r2SCAN run on Ga3GeNi2 (R3m) finished: bulk modulus B0 = 125 GPa
r2SCAN run on AlInO4Zn (Imma) finished: bulk modulus B0 = 175 GPa
r2SCAN run on HoCuPb (P63/mmc) finished: bulk modulus B0 = 78 GPa
r2SCAN run on Ga3In28O48Sc (P-1) finished: bulk modulus B0 = 172 GPa
r²SCAN+rVV10 run on Hf2PSe2 (R-3m) finished: bulk modulus B0 = 51 GPa
r²SCAN+rVV10 run on 15R-zinc(II) sulfide finished: bulk modulus B0 = 81 GPa; vs lab value: ZnS (sphalerite, F-43m): bulk modulus = 77.1 GPa (298 K, adiabatic, from single-crystal constants)
r2SCAN run on TcV8 (I4/mmm) finished: bulk modulus B0 = 209 GPa
r2SCAN run on Ga3HfNi12 (P4/mmm) finished: bulk modulus B0 = 202 GPa
r2SCAN run on Cu5LaSi3 (Cmcm) finished: bulk modulus B0 = 124 GPa
r²SCAN+rVV10 run on CdZn3Se4 (Pmn21) finished: bulk modulus B0 = 64 GPa
r2SCAN run on Zr5Ge2Te2 (Cmce) finished: bulk modulus B0 = 107 GPa
PBEsol run on Pd5Sn3Sr (Pnma) finished: bulk modulus B0 = 112 GPa
r²SCAN+rVV10 run on Sb2SnSr (R-3m) finished: bulk modulus B0 = 45 GPa
r2SCAN run on AsMgPSn (Cc) finished: bulk modulus B0 = 58 GPa
r²SCAN+rVV10 run on Mg3Sb2 (magnesium antimonide) (P-3m1) finished: bulk modulus B0 = 47 GPa; vs lab value: bulk modulus = 38 GPa (trigonal CaAl2Si2-type, 300 K, equation of state fit to powder XRD)
r2SCAN run on CuGeHf (I4/mmm) finished: bulk modulus B0 = 148 GPa
r2SCAN run on MgAl2O4 (magnesium aluminum oxide) (Cmcm) finished: bulk modulus B0 = 218 GPa; vs lab value: bulk modulus = 204 GPa (powder, X-ray diffraction in a helium-loaded diamond anvil cell)
r²SCAN+rVV10 run on Zr2O(PO4)2 (zirconium oxyphosphate) (Cmce) finished: bulk modulus B0 = 163 GPa
r²SCAN+rVV10 run on GaInMgS4 (I-4) finished: bulk modulus B0 = 41 GPa
r2SCAN run on SrCaZn2As3 (C2/m) finished: bulk modulus B0 = 58 GPa
r2SCAN run on AuCu3-type Pt3Y finished: bulk modulus B0 = 186 GPa
r2SCAN run on CeMoN2 (Pnma) finished: bulk modulus B0 = 232 GPa
r2SCAN run on RuScY2 (Pnma) finished: bulk modulus B0 = 66 GPa
r2SCAN run on orthorhombic-I HfO2 (Pbca) finished: bulk modulus B0 = 240 GPa; vs lab value: bulk modulus = 220 GPa (at room temperature, by x-ray diffraction under pressure)
r2SCAN run on La2Rh2In (C2/c) finished: bulk modulus B0 = 84 GPa
r2SCAN run on L11 PtAg (R-3m) finished: bulk modulus B0 = 181 GPa
r²SCAN+rVV10 run on Ba2S2SiTe2 (P21/m) finished: bulk modulus B0 = 32 GPa
r2SCAN run on LaTaO4 (C2/c) finished: bulk modulus B0 = 137 GPa
r2SCAN run on NiPtSi2 (Pmc21) finished: bulk modulus B0 = 187 GPa
r²SCAN+U+rVV10 run on LiNi2O4 (Imma) finished: bulk modulus B0 = 152 GPa
r2SCAN run on CaWO4 (calcium tungsten oxide) (I41/a) finished: bulk modulus B0 = 84 GPa; vs lab value: bulk modulus = 74 GPa (scheelite, powder, ADXRD in diamond-anvil cell)
r2SCAN run on BaCrO6Te (C2) finished: bulk modulus B0 = 99 GPa